Simulation summary

Compound  Space group  Method  Remark  Result  lab value
trigonal ScGa4AlP6  P3m1  DFT-HSE06  doubtful: the cell is unstable against strain in DFT  elastic constant C11 146.2 GPa; elastic constant C12 53.48 GPa; elastic constant C13 44.47 GPa; elastic constant C33 170.5 GPa; elastic constant C44 -1.18 GPa  -
orthorhombic GeSe  -  BEEF-vdW  without LO-TO splitting  ω_max(Γ) 222 cm⁻¹  GeSe (gamma, hexagonal layered, P63mc): highest zone-centre phonon 269 cm⁻¹ (Raman spectroscopy)